DFT results

HfGeO4 (P-4m2), at 20 GPa
functional: PET-OMAD-S (machine-learned potential)
volume: 9.5 Å³ per atom
measured: HfGeO4 (I41/a) at ambient pressure: volume = 10.34 Å³/atom (diffraction)